DFT-HSE06 predicts that Hg2Zn3SSe4 in R3m (on the lattice of Cd2Zn3SSe4) has a computed band gap of 1.0 eV.
DD-r2SCANH gives tetragonal ScTaO₄ in I-4m2 a computed band gap of 5.2 eV.
DFT (LDA) gives tetragonal CdZn₃O₄ in P-4m2 (lattice fixed to that of MgZn₃O₄) a computed band gap of 0.3 eV. As measured, CdZn3O4 (alloy, P63mc) has a band gap of 2.46 eV (film, near-band-edge luminescence).
DFT-r2SCAN gives ScAuTe2 in R-3m a computed band gap of 0.5 eV.